{"formula": "hexagonal Gd2O3", "sg": "P-3m1", "xc": "PBEsol", "theoretical electronic band gap [eV]": 3.00, "measured": "Gd2O3 (Ia-3): band gap 5.6 eV"}
{"formula": "Co4NiAl5", "sg": "P4/m", "case": "-3.6% biaxial strain in the (001) plane", "xc": "SevenNet-0 (machine-learned potential)", "volume [Å^3/atom]": 11.5}
{"formula": "KMnH3", "sg": "Pm-3m", "case": "spins ferromagnetic", "xc": "PBE", "remark": "doubtful", "density of states within about 0.4 eV of the Fermi energy [states/eV per atom]": 0.415, "spin polarization ratio near the Fermi energy [%]": -66.38}
{"formula": "CoNi2PtSi2", "sg": "P3m1, No. 156", "case": "in the unit cell of PtPdNi2Si2", "xc": "LDA", "nearest-neighbor distance averaged over all atoms [Å]": 2.336, "mean bond length between the Co site and its 10 nearest neighbours [Å]": 2.541}
{"formula": "BiGe2SbTe5", "sg": "R3m, No. 160", "xc": "LDA", "volume [Å^3/atom]": 29.8}
{"formula": "barium calcium tungstate", "sg": "I4/m, No. 87", "xc": "PET-OMAD-S (machine-learned potential)", "volume [Å^3/atom]": 14.6, "measured": "volume 14.81 Å³/atom (diffraction)"}
{"formula": "C2PbSi", "sg": "Pmm2, No. 25", "case": "at 1.5 GPa", "xc": "revTPSS", "density of states within about 0.2 eV of the Fermi energy [states/eV per atom]": 0.305, "average Fermi velocity [10⁵ m/s]": 8.297}
{"formula": "MoN2Zr", "sg": "P-6m2, No. 187", "case": "+1% (0001) biaxial strain", "xc": "PBEsol", "volume [Å^3/atom]": 10.8}